{"compound": "FeCo7", "space_group": "Fm-3m", "system": "+2% biaxial strain in the (001) plane", "method": "WC", "magnetization M [μB per atom]": 1.73}
{"compound": "CrMn2I6", "space_group": "C2/m", "system": "+1% biaxial strain in the (001) plane", "method": "rev-vdW-DF2", "magnetization M [μB per atom]": 1.55}
{"compound": "MoPt2Se6", "space_group": "C2/m", "method": "rev-vdW-DF2", "magnetization M [μB per atom]": 0.17}
{"compound": "triple perovskite Ba3CoNb2O9", "system": "+4.5% shear strain between [0001] and [11-20]", "experiment": "unstrained Ba3CoNb2O9 (P-3m1): saturation moment per atom = 0.1 μB (powder, in a saturating field, 0.5 K, SQUID magnetometry)", "method": "DFT (PBEsol)", "magnetization M [μB per atom]": 0.20}
{"compound": "Fe2Ni", "space_group": "Immm", "method": "r2SCAN+SOC", "magnetization M [μB per atom]": 2.09}
{"compound": "BaNiTe2O8", "space_group": "R-3", "system": "spins up-up-down", "method": "LDA+U", "magnetization M [μB per atom]": 0.06}
{"compound": "MnI2", "space_group": "C2/m", "method": "rVV10", "magnetization M [μB per atom]": 0.00}
{"compound": "Ti3Ru", "space_group": "Fm-3m", "method": "HSE06 hybrid DFT", "remark": "doubtful", "magnetization M [μB per atom]": 0.80}
{"compound": "TiAu3", "space_group": "Pm-3m", "method": "mBEEF", "magnetization M [μB per atom]": 0.52}
{"compound": "FeCoPt2Ni2", "space_group": "P-6m2", "system": "at 2 GPa", "method": "r2SCAN meta-GGA", "magnetization M [μB per atom]": 1.23}
{"compound": "CoAu2AgIn2", "space_group": "R3m", "system": "on the lattice of PdAu2AgIn2", "method": "DFT (PBEsol)", "magnetization M [μB per atom]": 0.25}
{"compound": "VSnSe4", "space_group": "C2/m", "system": "on the lattice of VPtSe4", "method": "rev-vdW-DF2", "magnetization M [μB per atom]": 0.10}
{"compound": "Mg7NiO8", "space_group": "P4/mmm", "method": "OFR2", "magnetization M [μB per atom]": 0.12}
{"compound": "La4Zr3TiBi2Sb2", "space_group": "C2", "method": "DFT (PBEsol)", "magnetization M [μB per atom]": 0.13}
{"compound": "ordered PuAs0.75P0.25", "space_group": "Pm-3m", "method": "HSE06 hybrid DFT", "magnetization M [μB per atom]": 2.49}
{"compound": "CdLa2MnO6", "space_group": "R-3", "method": "B3LYP", "magnetization M [μB per atom]": 0.30}